Simulation summary

## Ba2ZrTiO6 [P4/mmm]
MACE-MPA-0 (machine-learned potential) results
remark: without LO-TO splitting
maximum zone-center phonon frequency (no LO-TO splitting): 709 cm^-1

## HfTeS<sub>2</sub>, 2D sheet
DFT (r2SCAN) results
IP: 4.9 eV

## chalcopyrite magnesium silicon phosphide
DFT (PBE) results
V/N: 21 Å3/atom
experimental value: volume = 20.65 Å³/atom (diffraction)

## SiC [R-3m], -0.8% uniaxial strain along [11-20]
DFT (PBE) results
V/N: 11 Å3/atom
experimental value: unstrained SiC (R3m): volume = 10.36 Å³/atom (diffraction)

## Fe2CoPd2 [I4mm]
DFT (PBEsol) results
density: 10.12 g cm⁻³
mean nearest-neighbour distance: 2.477 Å
a: 2.775 Å
unit-cell parameter c: 16.34 Å
average distance from the Pd site to its 12 nearest neighbors: 2.716 Å

## VFeCl6, sheet
optB86b-vdW results
magnetization M: 0.4 μB/atom

## hexagonal Y<sub>4</sub>As<sub>2</sub>Te<sub>3</sub> [P-6m2, no. 187]
DFT (PBEsol) results
density: 5.444 g cm⁻³
mean nearest-neighbour distance: 2.963 Å
a: 8.951 Å
unit-cell parameter c: 3.905 Å
average distance from the Te site to its 4 nearest neighbors: 2.899 Å

## rock-salt lanthanum arsenide, uniaxial strain ε = +0.5% along [111]
PET-OMAD-S (machine-learned potential) results
E<sub>strain</sub>: -0.022 meV atom⁻¹
uniaxial stress (+ tensile, − compressive): 0.019 GPa

## cubic yttrium chromite (YCrO<sub>3</sub>) [Pm-3m, no. 221]
DFT (r2SCAN) results
remark: not the ground state
calculated E<sub>gap</sub>: 0.8 eV

## trigonal Ag<sub>7</sub>In<sub>3</sub> [P3m1, no. 156], under biaxial strain of -2.25% in the (0001) plane, other dimensions fixed
LDA (VWN) results
mean density of states in a window of roughly ±0.2 eV centred on E<sub>F</sub>: 0.321 states/eV per atom

## cubic GaGe [F-43m, no. 216], in the SnGe lattice
DFT (PBEsol) results
calculated E<sub>gap</sub>: 0.0 eV

## cubic CsHgCl<sub>3</sub>, uniaxial strain ε = -1.5% along [110]
MACE-MPA-0 (machine-learned potential) results
lowest q = 0 optical phonon frequency ν<sub>opt</sub> (minus sign if imaginary): 35.25 cm^-1